DFT results

Formula; Space group; Case; Theory; Remark; Result; experimental value
Sn5SSe3Te; I4mm; -; HSE; -; formation enthalpy -0.3 eV atom⁻¹; -
Ba1 Hg1 Se2; Amm2, orthorhombic; uniaxially strained by -1% along [100]; EV93; -; calculated bandgap energy 1.6 eV; unstrained Ba1 Hg1 Se2 (Pmc21): band gap 1.56 eV (optical diffuse reflectance spectroscopy)
ordered W0.375Mo0.625; P4mm, tetragonal; -; LDA; doubtful; electronic density of states near the Fermi level (within about 0.2 eV) 0.531 states/eV per atom; -
Cu1 Ni5; P4/mmm, tetragonal; -; r²SCAN; without LO-TO splitting; highest phonon wavenumber at q = 0 (without LO–TO splitting) 298 cm^-1; -
MgRuIn; Pmmm; -; HSE; -; cell volume per atom 20 Å³ per atom; -
ordered ZnSe0.6S0.2Te0.2; Cm, monoclinic; -; GGA-PBEsol; -; cell volume per atom 23 Å³ per atom; -
ordered Ta5Si0.5Ge0.5; C2/m, monoclinic; -; r²SCAN; -; formation enthalpy -0.1 eV atom⁻¹; -
Zn2SiO4; P-3m1; -; SOGGA; -; formation enthalpy -1.9 eV atom⁻¹; Zn2SiO4 (willemite, R-3): formation enthalpy -2.423 eV/atom (298 K)
ordered In0.75Ga0.25As0.25Sb0.75; R3m, rhombohedral; -; PET-MAD-S 1.6 (machine-learned potential); -; "G_VRH 23.01 GPa; Hill-averaged Young's modulus 59.25 GPa; C11 81.14 GPa; C12 30.42 GPa; C13 26.82 GPa; C33 88.02 GPa"; -
Al1 In1 Se3; Cc, monoclinic; -; GGA-PBEsol; -; min. optical phonon freq. at Γ (imag. as negative) 44.71 cm^-1; -
ordered Cd0.75Zn0.25Te; P-4m2, tetragonal; -; PET-OMAD-S (machine-learned potential); -; bulk modulus B0 42 GPa; -
Cu1 Mg1 Pt6; Fm-3m, cubic; -; WC; -; cell volume per atom 15 Å³ per atom; -
Cr1 Cu3 Se4; P-43m, cubic; -; GGA-PBEsol; -; magnetic moment 0.1 μB per atom; -
As1 Bi1 Mg2 P2; P1, triclinic; -; r²SCAN; -; me* 0.18 m_e; -
O3 Sn2; P21/c, monoclinic; biaxially strained by -2.25% in the (001) plane; r2SCAN+D3(BJ); -; cell volume per atom 13 Å³ per atom; -
Au5Ag; P-62m; +1.5% shear strain between [0001] and [11-20]; r²SCAN; -; calculated bandgap energy 0.0 eV; -